Computed values

ordered Ba<sub>3</sub>Sn<sub>0.5</sub>Ge<sub>0.5</sub>O (space group #225) by r²SCAN => highest Γ-point phonon frequency of the simulation cell 304.7 cm^-1
HfTa<sub>2</sub>W<sub>3</sub>C<sub>6</sub> (space group #99) by PET-MAD-S 1.6 (machine-learned potential) => softest optical mode frequency at q = 0 (negative if unstable) 56.70 cm^-1
InP (space group I4/m), at 2 GPa by PBEsol => unit cell dimension a 10.11 Å, c-axis length 3.198 Å, ρ 5.923 g/cm3, average distance from each atom to its closest neighbor 2.544 Å, shortest bond length from In to its first coordination sphere 2.844 Å, longest In–X distance (X = first-shell neighbor) 3.198 Å [experiment: InP (zincblende, F-43m) at ambient pressure: density 4.8 g/cm³]
hexagonal ZnS by EV93 => average high-frequency dielectric constant 5.263, directionally averaged long-wavelength refractive index 2.294, birefringence Δn (n<sub>e</sub> − n<sub>o</sub>) 0.024 [experiment: ZnS (phase not stated): refractive index 2.35 (visible to near-IR); ZnS (wurtzite, P63mc): size of the birefringence 0.004 (single crystal, at 1400 nm); ZnS (zinc blende, F-43m): electronic permittivity 5.1]
CaCu4P2 (space group R-3m), +0.5% biaxial strain in the (0001) plane by r²SCAN (remark: without LO-TO splitting) => highest optical phonon frequency at Γ 293 cm^-1
SrBi2O4 (space group C2/m) by PET-OMAD-S+D3(BJ) (machine-learned potential) => atomic volume 16.5 A^3/atom
orthorhombic perovskite CaZrO<sub>3</sub> by optB88-vdW => calculated electronic band gap 4.01 eV
Sc<sub>2</sub>PdAg (space group #225) by MACE-MPA-0 (machine-learned potential) => polycrystalline longitudinal elastic wave velocity v<sub>l</sub> 4.281 km s⁻¹, polycrystalline shear wave velocity 2.105 km s⁻¹, elastic Debye temperature θ<sub>D</sub> 262.5 K
Mg2Sb2SeS3I2 (space group Cm) by PBEsol => average electron effective mass 0.32 m_e
ordered Sc<sub>0.5</sub>In<sub>0.25</sub>Al<sub>0.25</sub>N (space group #6) by PBEsol => ε(0) 13.0
GaBAs2 (space group P-4m2), at 6 GPa by r²SCAN => atomic volume 17.0 A^3/atom
ordered InSbSe<sub>0.5</sub>S<sub>0.5</sub>Te<sub>2</sub> (space group #8) by rVV10 => atomic volume 31.0 A^3/atom
stannite Cu2CdSnSe4 (space group I-42m), -3.6% biaxial strain in the (100) plane by SOGGA (remark: without LO-TO splitting) => highest optical phonon frequency at Γ 234 cm^-1
V<sub>2</sub>Pd (space group #69) by rev-vdW-DF2 => density of states N(E) averaged over approximately E<sub>F</sub> ± 0.2 eV 1.044 states/eV per atom, average v<sub>F</sub> 3.110 10⁵ m/s
IrCu<sub>2</sub>Al<sub>3</sub> (space group #65) by optB86b-vdW => density of states N(E) averaged over approximately E<sub>F</sub> ± 0.2 eV 0.250 states/eV per atom
Cs2NaFeCl6 double perovskite (space group Fm-3m) by mBEEF => maximum spin magnetic moment on a single atom 4.044 μ_B [experiment: ordered moment 3.4 μB (for Fe, 1.5 K, neutron powder diffraction)]